- Sn2RhLa in Cmcm: PBE shear modulus 31.3 GPa, Young's modulus 83 GPa
- LaGeSb in Cmcm: r2SCAN density 6.73 g/cm³, energy above competing phases 94 meV/atom, cohesive energy 4.38 eV/atom, states at Fermi level 0.29 per eV per atom
- Ru3Zr3SiAs2 in P-62m: r2SCAN calculated band gap 0.00 eV
- Rh2Sb in Fm-3m: PBEsol, Reuss's bound at 300 K Reuss bulk modulus at 300 K by PBEsol 175.2 GPa
- ZrHfO2S2 in R-3m: GW (G0W0@r²SCAN) calculated band gap 2.48 eV
- CdBiO2I in I4mm: r²SCAN+rVV10 density 7.83 g/cm³, energy above competing phases 28 meV/atom, cohesive energy 3.37 eV/atom
- AgSe2O5 in C2/c: the learned potential PET-MAD, at its own relaxed structure and not DFT's volume in a learned potential, at its own relaxed structure 15.68 Å³ per atom, formation energy in a learned potential, at its own relaxed structures -0.607 eV per atom, energy above rivals in a learned potential, at its own relaxed structures 23 meV per atom
- B1 LiCl: r2SCAN energy of formation -2.07 eV/atom; vs measured: formation enthalpy -409 kJ/mol (298 K, thermochemical tables)
- Pd3VB in Pm-3m: PBE density 8.75 g/cm³, energy above competing phases 404 meV/atom, cohesive energy 4.55 eV/atom, states at Fermi level 0.95 per eV per atom
- LuPt in Pm-3m: r2SCAN energy of formation -1.33 eV/atom; vs measured: LuPt (Pnma): formation enthalpy -236.8 kJ/mol, or -1.227 eV/atom (298 K, high temperature calorimetry)
- Ga2EuTe4 in Cccm: r2SCAN density 5.79 g/cm³, energy above competing phases -12 meV/atom, cohesive energy 3.28 eV/atom
- EuLa3O4Cl4 in P4mm: r²SCAN+D3 energy of formation -3.42 eV/atom
- HgLiKS2 in I-4m2: HSE06 energy of formation -0.95 eV/atom
- SnAlCuS4 in Imma: Slack's formula on r²SCAN's elastic constants lattice thermal conductivity at 300 K by Slack's formula 5.3 W/(m K)
- AuHf2 in I4/mmm: PBE bulk modulus 133 GPa
- ZnNaP in P4/nmm: r2SCAN electronic permittivity by r2SCAN 7.93
- Cu2As in P4/nmm: r2SCAN energy of formation 0.01 eV/atom
- HfEu2BaO6 in C2/m: PBEsol with Hubbard-I f levels calculated gap in the Hubbard-I limit, where it is zero or a 4f level sets it 3.1 eV
- U2Li9S8 in R-3m: r2SCAN (remark: the magnetic order is undecided) largest atomic moment 2.22 μB, magnetisation 0.16 T, size of the spin polarisation at Fermi level 67 %, lead of parallel spins over the best other order 0.0 meV per magnetic atom
- defect chalcopyrite HgGa2Se4 in I-4: HSE06 calculated band gap 1.86 eV; vs measured: band gap 1.95 eV (300 K, unpolarized, optical absorption)
- Hf2Lu2O7 in P-1, spin polarization neglected: r2SCAN energy of formation -3.82 eV/atom
- Nb2HfGe2 in P4/mbm: r2SCAN net moment 0.00 μB/atom
- Ti2ZnB2 in P4/mbm: r2SCAN volume 11.0 Å³/atom
- TbMg2 in P63/mmc: PBE energy of formation -0.08 eV/atom